| crystal | space group | case | expt. | functional | remark | result |
|---|---|---|---|---|---|---|
| ordered InSe0.5S0.5 | - | ultrathin sheet | - | PBEsol+D3 | - | VBM depth below vacuum 6.16 eV |
| Ag2PdH4 (silver palladium hydride) | I4/mmm | - | - | LDA | without LO-TO splitting | maximum zone-center phonon frequency (no LO-TO splitting) 1659 cm-1 |
| ordered HgS0.5Se0.5 | R3m | with the lattice vectors of Cd2SSe | - | CHGNet 0.3.0+D3(BJ) (machine-learned potential) | - | stiffness matrix element C11 68.16 GPa; stiffness matrix element C12 57.09 GPa; stiffness matrix element C13 53.71 GPa; stiffness matrix element C33 67.04 GPa; stiffness matrix element C44 -17.88 GPa |
| RbKTe3 (rubidium potassium telluride) | Cmc2_1 | - | - | PBEsol | - | me* 0.42 m₀ |
| LiBaAs (lithium barium arsenide) | P-6m2 | -1.2% (0001) biaxial strain | - | SevenNet-l3i5 (machine-learned potential) | without LO-TO splitting | maximum zone-center phonon frequency (no LO-TO splitting) 337 cm-1 |
| Sr2GaNbO6 (strontium gallium niobium oxide) | P4/mmm | - | Sr2GaNbO6 (I4/m): band gap = 3.8 eV (powder, diffuse reflectance) | HSE06@PBE | - | calculated bandgap energy 2.83 eV |
| SiC3 | Imm2 | uniaxial [100] strain of +2% | - | PBEsol | - | atomic volume 8.2 Å³ per atom |
| antiperovskite Na3OCl | - | - | - | LDA | - | direction-averaged hole mass mh (harmonic mean) 1.599 m₀ |
| TaNb2C3 (tantalum niobium carbide) | Cm | - | - | r2SCAN | - | ΔEf -0.27 eV atom⁻¹ |
| wurtzite InP | P63mc | - | InP (F-43m): volume = 25.41 Å³/atom (diffraction) | GFN1-xTB (tight binding) | - | atomic volume 26.7 Å³ per atom |
| intermetallic YCuZn | Imm2 | - | - | PET-OMat-S (machine-learned potential) | - | frequency of the lowest Γ-point optical mode (negative values denote imaginary frequencies) 66.11 cm-1 |
| orthorhombic barium titanate | - | - | BaTiO3 (P4mm): band gap = 3.1 eV (powder, diffuse reflectance) | GW (G₀W₀@PBE) | - | calculated bandgap energy 3.72 eV |
| La3Ti2AlO9 | P4/mmm | at 16 GPa | - | PBE | - | atomic volume 11.2 Å³ per atom |
| intermetallic SrPd5 | P6/mmm | - | - | LDA | without LO-TO splitting | maximum zone-center phonon frequency (no LO-TO splitting) 266 cm-1 |
| WZr7N8 (tungsten zirconium nitride) | P-3m1 | - | - | PET-OMat-S (machine-learned potential) | - | ΔEf -1.29 eV atom⁻¹ |
| ordered Ba0.5Sr0.5HfO3 | P4/mmm | uniaxial [001] strain of +0.5% | - | PBE | - | calculated lowest direct bandgap 3.918 eV |